YSc4InN6 in P3m1 by DFT-HSE06 -> computed lowest direct band-gap energy E_dir 2.207 eV, Voigt–Reuss–Hill shear modulus 138.6 GPa, Young's modulus (Voigt–Reuss–Hill average) 338.8 GPa, C11 408.9 GPa, C12 110.6 GPa, C13 93.85 GPa
Wadsley–Roth Nb12WO33, biaxial ε_∥ = +0.5%, (100) plane by RS-DDH -> computed lowest direct band-gap energy E_dir 3.863 eV
anti-B-sesquioxide-type magnesium nitride by DFT-r2SCAN -> conduction-band effective mass 0.20 m₀
Rh6CuNiAl4 in I4/mmm by BEEF-vdW -> DOS within ~0.4 eV of E_F 0.636 states/eV per atom, spin polarization around the Fermi energy -24.55 %, max. atomic spin moment m_s 0.853 μB
EuAg4Sn in F-43m by PET-OMat-S (machine-learned potential) -> isotropic aggregate V_P 3.220 km s⁻¹, shear sound speed (polycrystalline) 1.594 km s⁻¹, elastic Debye temperature θ_D 190.8 K
SrAg2GeS2Se2 in P1, (010) in-plane biaxial strain of -3%, no out-of-plane cell relaxation by DFT-HSE06 -> computed band gap 1.15 eV
Al2NbW5 in Cmmm by DFT-PBEsol -> cell volume per atom 15.6 Å³/atom
V3Al2C2N3 in R3m, biaxial ε_∥ = -2%, (10-10) plane by DFT-PBEsol -> cell volume per atom 8.3 Å³/atom
Fe5Si in P-3m1, biaxial ε_∥ = +0.5%, (0001) plane by r2SCAN+rVV10 -> net spin moment 2.08 μB per atom
ZnCdO4 in P2_1/c by DD-RSH-CAM -> computed band gap 5.24 eV
mercurous fluoride (HgF) in I4/mmm by rev-vdW-DF2 (remark: doubtful) -> orientationally averaged effective hole mass (harmonic average) 2.583 m₀
titanium digermanide (TiGe2) in I4/mmm by DFT (LDA) -> cell volume per atom 15.4 Å³/atom; vs experiment: TiGe2 (Fddd): volume = 15.97 Å³/atom (diffraction)